First-principles data

| compound | symmetry | case | theory | c [angstrom] | crystal density [g/cc] | average nearest-neighbour interatomic distance [angstrom] | smallest first-neighbour distance of palladium [angstrom] | longest center-to-vertex distance in the Pd coordination polyhedron [angstrom] | perpendicular strain ε_⊥ along the (10-10) normal [%] | observed |
|---|---|---|---|---|---|---|---|---|---|---|
| LaPd2Ga3 | P6/mmm | biaxial ε_∥ = +2.4%, (10-10) plane | DFT-r2SCAN | 4.408 | 8.230 | 2.755 | 2.687 | 2.718 | -1.857 | unstrained LaPd2Ga3 (P6/mmm): a = 5.444, c = 4.276 Å (diffraction) |